First-principles data

beta-LiAl in Fd-3m, cubic, -0.75% biaxial strain in the (001) plane
functional: revPBE
average DOS within approximately ±0.2 eV of the Fermi level: 0.182 states/eV per atom
Fermi velocity averaged over the Fermi surface: 5.531 10⁵ m/s
ΔE vs. the undeformed cell: 0.369 meV per atom
avg. in-plane stress (+ = tension): -0.547 GPa

ZnS in P63mc, hexagonal, +1.6% biaxial strain in the (0001) plane
functional: Stillinger-Weber (force field)
average volume per atom: 20.0 A^3/atom
experiment: unstrained ZnS (16-layer polytype, P63mc): volume = 19.78 Å³/atom (diffraction)

CaSrCrBiSe6 in F-43m, cubic
functional: SevenNet-l3i5 (machine-learned potential)
remark: without LO-TO splitting
highest Γ-point phonon frequency: 226 cm⁻¹

Ba2RuSnO6 in Fm-3m
functional: DFT-PBE
average DOS within approximately ±0.2 eV of the Fermi level: 0.454 states/eV per atom
spin polarisation near the Fermi level: -87.35 %
maximum spin magnetic moment on a single atom: 1.521 μB

Lu2CuGa8 in P4/mmm, tetragonal
functional: r2SCAN+SOC
average DOS within approximately ±0.4 eV of the Fermi level: 0.340 states/eV per atom

TiSi in Cmmm, orthorhombic, +4.5% biaxial strain in the (010) plane
functional: DFT-PBEsol
lattice parameter along the a axis: 3.798 Å
b: 3.799 Å
c-axis length: 3.960 Å
density: 4.415 g/cc
mean nearest-neighbour (NN) spacing: 2.686 Å
minimum first-shell distance around Ti: 2.686 Å
experiment: unstrained TiSi (orthorhombic, Pnma): density = 4.34 g/cm³ (printed as specific gravity)

Mo2SiGe3 in Pm, monoclinic, at 15 GPa
functional: DFT-r2SCAN
largest Ge–ligand distance in the first coordination shell: 2.997 Å
dilatation ΔV/V: -6.878 %

Na6PBi in P-6m2, hexagonal, +2.25% biaxial strain in the (0001) plane
functional: DFT-PBEsol
average volume per atom: 27.9 A^3/atom

rock-salt SiC in Fm-3m
functional: DFT-PBE
average DOS within approximately ±0.2 eV of the Fermi level: 0.151 states/eV per atom
Fermi velocity averaged over the Fermi surface: 5.056 10⁵ m/s
energy relative to zinc blende: 742.5 meV per atom

LiHNb2O6 in R3, rhombohedral
functional: AM05
electron effective mass m*: 1.74 mₑ

L12 Au3Ni in Pm-3m, cubic, at 2 GPa
functional: DFT-PBEsol
remark: without LO-TO splitting
highest Γ-point phonon frequency: 183 cm⁻¹

dyscrasite (Ag3Sb) in Pmm2, orthorhombic, +4.5% shear strain between [001] and [010]
functional: SCAN
average DOS within approximately ±0.2 eV of the Fermi level: 0.281 states/eV per atom
Fermi velocity averaged over the Fermi surface: 9.607 10⁵ m/s